Calculated properties

CsCl-type TiRu
functional: PBEsol+SOC
volume: 14 Å³/atom
expt.: volume 14.42 Å³/atom (diffraction)

body-centered cubic Li, -3% biaxial strain in the (001) plane
functional: PET-MAD-S 1.6 (machine-learned potential)
volume: 21 Å³/atom
expt.: unstrained Li (Im-3m): volume 21.61 Å³/atom (293 K, diffraction)

Ta2RuCu (space group I4/mmm)
functional: GGA-PBEsol
resistivity times mean free path, ρλ (mean over directions): 8.075 10⁻¹⁶ Ω m²
resistivity times mean free path, ρλ (in the basal plane): 8.108 10⁻¹⁶ Ω m²
resistivity times mean free path, ρλ (along c): 8.010 10⁻¹⁶ Ω m²
Poisson's ratio (Hill average): 0.381

zincblende SiGe, -0.8% biaxial strain in the (001) plane
functional: GFN1-xTB (tight binding)
energy relative to the unstrained cell: 1.115 meV/atom
mean in-plane stress, positive in tension: -0.962 GPa

CsCl-type PdCa (space group Pm-3m)
functional: r²SCAN
elastic constant C44: 26.98 GPa
Drude plasma energy (mean over directions): 4.814 eV
resistivity times mean free path, ρλ (mean over directions): 17.11 10⁻¹⁶ Ω m²
Poisson's ratio (Hill average): 0.341
longitudinal speed of sound in a polycrystal: 3.990 km/s
transverse speed of sound in a polycrystal: 1.961 km/s

O3-NaScO2, +1% biaxial strain in the (0001) plane
functional: PW91
remark: doubtful
hole mass (harmonic mean over directions): 1.000 m_e

A15 Nb3Ga (space group Pm-3n, #223), on the lattice of Nb3Sb
functional: r²SCAN
density of states within about 0.2 eV of the Fermi level: 1.529 states/eV per atom

delafossite CuGaO2 (space group R-3m, #166), at 5 GPa
functional: PET-OMAD-S (machine-learned potential)
lowest optical phonon at the zone centre (negative if imaginary): 119.0 cm⁻¹
mean lattice thermal conductivity at 300 K: 18.04 W/(m K)
lattice thermal conductivity across the c axis at 300 K: 15.60 W/(m K)
lattice thermal conductivity along the c axis at 300 K: 22.92 W/(m K)
mean lattice thermal conductivity at 300 K with a single isotope of each element: 18.32 W/(m K)

B2 IrAl, at 10 GPa
functional: PET-OMAD-S (machine-learned potential)
remark: without LO-TO splitting
top optical phonon: 315 cm-1

InBAs2 (space group R3m), on the lattice of GaBAs2
functional: GGA-PBEsol
density of states within about 0.2 eV of the Fermi level: 0.139 states/eV per atom

NbTiN2 (space group P-6m2, #187)
functional: MACE-MPA-0 (machine-learned potential)
bulk modulus: 289 GPa

Cu3Al (space group Pm-3n, #223), on the lattice of Mo3Al
functional: r²SCAN
remark: doubtful
density of states within about 0.2 eV of the Fermi level: 0.287 states/eV per atom

rocksalt BaS (space group Fm-3m, #225), +2.4% biaxial strain in the (001) plane, other dimensions held
functional: PET-OMat-S+D3(BJ) (machine-learned potential)
energy relative to the unstrained cell: 12.41 meV/atom
mean in-plane stress, positive in tension: 2.375 GPa

rocksalt CaS
functional: PBEsol on HSE06 bands with spin–orbit coupling
electron mobility at 300 K (mean over directions): 80.84 cm²/(V s)
electron mobility at 300 K (along the stress): 80.84 cm²/(V s)
electron mobility at 300 K (across the stress, on average): 80.84 cm²/(V s)

rocksalt MgSe (space group Fm-3m, #225)
functional: HSE06@PBE
theoretical band gap: 2.7 eV
expt.: MgSe (zinc blende, F-43m): band gap 4.05 eV (300 K)

SnSi3O8 (space group Immm, #71)
functional: GGA-PBEsol
static permittivity: 27

hcp Ag (space group P63/mmc)
functional: GGA-PBEsol
phonon-limited resistivity at 300 K: 2 μΩ cm
expt.: Ag (Fm-3m): resistivity 1.62 μΩ cm (300 K, conductivity)

half-Heusler HfPtGe, +1.6% uniaxial strain along [001]
functional: PBEsol on HSE06 bands with spin–orbit coupling
electron mobility at 300 K (mean over directions): 66.99 cm²/(V s)
electron mobility at 300 K (along the stress): 76.18 cm²/(V s)
electron mobility at 300 K (across the stress, on average): 62.39 cm²/(V s)
hole mobility at 300 K (mean over directions): 232.2 cm²/(V s)
hole mobility at 300 K (along the stress): 209.8 cm²/(V s)
hole mobility at 300 K (across the stress, on average): 243.4 cm²/(V s)

Zr2MoN (space group P6_3/mmc, #194)
functional: PET-MAD-S 1.6 (machine-learned potential)
remark: without LO-TO splitting
top optical phonon: 470 cm-1

α-MoB2 (space group P6/mmm)
functional: GGA-PBEsol
elastic constant C33: 428.9 GPa
elastic constant C44: 155.5 GPa
Poisson's ratio (Hill average): 0.271
longitudinal speed of sound in a polycrystal: 8.559 km/s
transverse speed of sound in a polycrystal: 4.800 km/s
elastic Debye temperature: 776.0 K
expt.: MoB2 (phase not stated): Debye temperature 534 K (calorimetric, low temperature, acoustic modes only convention, low-temperature heat capacity)

fluorite-type PtSn2
functional: PW91
volume: 24 Å³/atom
expt.: volume 22.19 Å³/atom (diffraction)

wurtzite ZnS (space group P6_3mc, #186), +3% biaxial strain in the (0001) plane
functional: GGA-PBEsol
bulk modulus: 66 GPa
expt.: unstrained ZnS (P63mc): bulk modulus 76 GPa (single crystal)

CsO (space group Immm), -1.2% biaxial strain in the (001) plane
functional: GGA-PBEsol
remark: without LO-TO splitting
top optical phonon: 841 cm-1
expt.: unstrained CsO (Immm): highest zone-centre phonon 742.5 cm⁻¹ (powder, Raman)

AlN
functional: GGA-PBEsol
lattice constant a: 3.114 Å
lattice constant c: 4.988 Å
density: 3.249 g/cm³
mean distance to the nearest neighbour: 1.892 Å
expt.: a = 3.112, c = 4.981 Å (wurtzite), density 3.26 g/cm³ (wurtzite, 300 K)

HfTiC (space group R3m, #160)
functional: r²SCAN+D3(BJ)
density of states within about 0.2 eV of the Fermi level: 0.595 states/eV per atom
mean Fermi velocity: 3.311 10⁵ m/s

TiAgGa2 (space group P4/mmm, #123)
functional: GGA-PBEsol
energy of formation: -0.3 eV/atom

LiPt (space group P-6m2, #187)
functional: r²SCAN
volume: 14 Å³/atom
expt.: volume 13.62 Å³/atom (diffraction)

AlB2-type TiB2 (space group P6/mmm, #191)
functional: WC
volume: 8 Å³/atom
expt.: volume 8.59 Å³/atom (diffraction)

Ti2AlC MAX phase (space group P63/mmc), +1.5% biaxial strain in the (0001) plane
functional: GGA-PBEsol
lattice constant a: 3.083 Å
lattice constant c: 13.55 Å
density: 4.011 g/cm³
mean distance to the nearest neighbour: 2.299 Å
shortest distance from Al to its first shell of neighbours: 2.880 Å
longest distance from Al to its first shell of neighbours: 3.083 Å
expt.: unstrained Ti2AlC (211 MAX phase, P63/mmc): density 4.1 g/cm³; unstrained Ti2AlC (MAX phase, P63/mmc): a = 3.04, c = 13.6 Å

NbW (space group Pm-3m)
functional: r²SCAN
energy of formation: 0.0 eV/atom

Nb
functional: LAK
elastic constant C44: 14.68 GPa
Poisson's ratio (Hill average): 0.428
longitudinal speed of sound in a polycrystal: 4.844 km/s
transverse speed of sound in a polycrystal: 1.723 km/s
elastic Debye temperature: 218.4 K
expt.: C44 28.4 GPa (bcc), Poisson's ratio 0.397 (bcc, 298 K), longitudinal speed of sound 5068 m/s (293 K), transverse speed of sound 2090 m/s, or 2.09 km/s, Debye temperature 277 K (from elastic constants, T to 0 K)

CsInSe2 (space group I4/mcm, #140)
functional: HSE
theoretical smallest direct gap: 2.585 eV